compound	space group	observed	method	atomic volume [Å³/atom]
LiRhSn4	I4/mcm	volume 20.55 Å³/atom (diffraction)	DFT (r2SCAN)	20.9
Bi2S2Se	Pnma, orthorhombic	-	r2SCAN+rVV10	26.1
Be16Al2Si2C11	P-3m1	-	DFT (r2SCAN)	7.8
Na3O4P	Pmn21, orthorhombic	-	DFT (PBE)	14.1